Calculated properties

ε-NiIn (P6/mmm) | DFT-r2SCAN | heat of formation -0.2 eV/atom [measured: formation enthalpy = -47.35 kJ/mol (298.15 K, experimental value quoted from Schmid)]
Ga₂Al₃SeI₉ (P1) | DFT-r2SCAN | heat of formation -0.7 eV/atom
Na₂PbNiO₄ (P2/m) | r2SCAN+U | heat of formation -1.5 eV/atom
Hf₃Al₃C₅ (P6₃/mmc) | DFT-r2SCAN | heat of formation -0.7 eV/atom
GdScRuB₆ (Pbam) | DFT-r2SCAN | heat of formation -0.8 eV/atom
Cr₂MoCN₂ (P6₃mc) | DFT-r2SCAN | heat of formation -0.5 eV/atom
GeB2O5 (C2) | DFT-r2SCAN | heat of formation -2.2 eV/atom
β-cristobalite-type GeO₂ (I-42d) | DFT-HSE06 | heat of formation -1.7 eV/atom [measured: GeO2 (phase not stated): formation enthalpy = -129.2 kcal/mol, or -1.868 eV/atom (298 K, apparently amorphous form, calorimetry)]